Computed values

## ReAlSi (No. 123)
r2SCAN results
net magnetic moment: 0.00 μB per atom

## Y2CF2 (No. 164)
r2SCAN results
volume: 14.7 Å³ per atom

## CAN-structured AlPO4 molecular sieve under 3.4 bar at 293 K, 10% CF4 in N2
VASP (PBE-D3) results
selectivity: 6.15

## tantalum-doped WS2 containing 25 mol% MoS2, with a dopant concentration of 10^16.8 cm⁻³, after growth in 10^−4 bar of hydrogen at 800 °C and anion share 1 followed by annealing at 675 °C
Our DFT code (r2SCAN) results
remark: hydrogen from H2 or its compound with the anion, whichever gives it the lower chemical potential; in holes, at the solubility limit
log10 of the doping limit per cm³: 20.34

## ZnAl2Te4 (No. 82)
PBEsol results
density: 5.00 g/cm³
experiment: density = 4.95 g/cm³ (defect chalcopyrite (uncertain))

## Ga-doped Ge with a doping level of 10^20.1 cm⁻³ and a growth temperature of 800 °C
VASP (PBEsol) results
remark: in holes, at the solubility limit
log10 of the doping limit per cm³: 20.90

## Si: silicon with 1 C added and 3 Si removed, in charge state −2, structure caa1a2
Our DFT code (PBEsol) results
energy from the start: -2.02 eV

## MgNi2 (No. 194), hydrogen interstitial defect
r2SCAN results
binding energy of one added H atom: 0.10 eV
volume that one added H atom takes up: 4.0 Å³
change of the cell's net moment with one H atom added: -0.58 μB

## YCu4Al (Cmmm)
r2SCAN results
formation energy: -0.33 eV per atom

## Li2PdSi3 (No. 194)
r2SCAN results
volume: 14.5 Å³ per atom

## WSe2, doped with 10^20.7 cm⁻³ Nb, grown at 1100 °C with anion share 0.6
Our DFT code (r2SCAN) results
remark: in holes, at the solubility limit
log10 of the doping limit per cm³: 21.08

## LaPd3S4 (Pm-3n)
r2SCAN+rVV10 results
density: 6.36 g/cm³
energy above competing phases: -37 meV/atom
cohesive energy: 4.86 eV/atom
states at Fermi level: 0.44 per eV per atom

## LaAl3C3 (No. 160)
r2SCAN results
volume: 13.6 Å³ per atom

## Na2PtC2 (No. 164)
HSE06 results
calculated least direct gap: 1.00 eV

## LaRuGa (No. 62)
r2SCAN results
formation energy: -0.50 eV per atom

## TiO(SeO4) (No. 85), (001) surface plane
r2SCAN+rVV10 results
ionization potential: 9.40 eV

## L-SbOF (No. 62)
r2SCAN results
volume: 16.9 Å³ per atom
experiment: volume = 16.62 Å³/atom (diffraction)

## Mg10Pd9Au2 (No. 139)
r2SCAN results
net magnetic moment: 0.00 μB per atom

## layered perovskite K2SrTa2O7
r2SCAN results
formation energy: -3.01 eV per atom

## cubic Laves phase SrIr2
PBE results
volume: 19.4 Å³ per atom

## LaH2 (P63mc)
r2SCAN+rVV10 results
formation energy: -0.59 eV per atom
experiment: LaH2 (cubic, Fm-3m): formation enthalpy = -201.3 kJ/mol (298 K)

## TlCu5Se3 (No. 1)
r2SCAN results
formation energy: -0.16 eV per atom

## Y2RuPd (No. 225)
r2SCAN results
density: 7.86 g/cm³
cohesive energy: 5.28 eV/atom
states at Fermi level: 0.404 per eV per atom

## Rh(111) surface
Our DFT code (PBE) results
d-band centre: -1.98 eV
lowest exchange energy with the second layer: 0.00 eV
overpotential of oxygen reduction: 1.32 V
overpotential of hydrogen evolution: 0.32 V
dissolution potential: 0.76 V

## (100) LuAuSn surface (No. 216), another cut
r2SCAN+rVV10 results
surface energy: 1.67 J/m²

## AcPtSi (No. 194)
r2SCAN results
volume: 24.0 Å³ per atom

## LiZnAlF6 (No. 163)
r2SCAN results
volume: 10.0 Å³ per atom

## Li2SnF6 (P-31m)
r2SCAN+rVV10 results
net magnetic moment: 0.00 μB per atom

## CaSnS3 (No. 148)
PBEsol results
volume: 23.5 Å³ per atom

## KBaPt4 (F-43m)
r2SCAN+rVV10 results
net magnetic moment: 0.00 μB per atom

## PbPo(BO3)2 (No. 148)
HSE06 results
calculated band gap: 3.79 eV

## LaCuI4 (I41/a)
r2SCAN results
formation energy: -1.20 eV per atom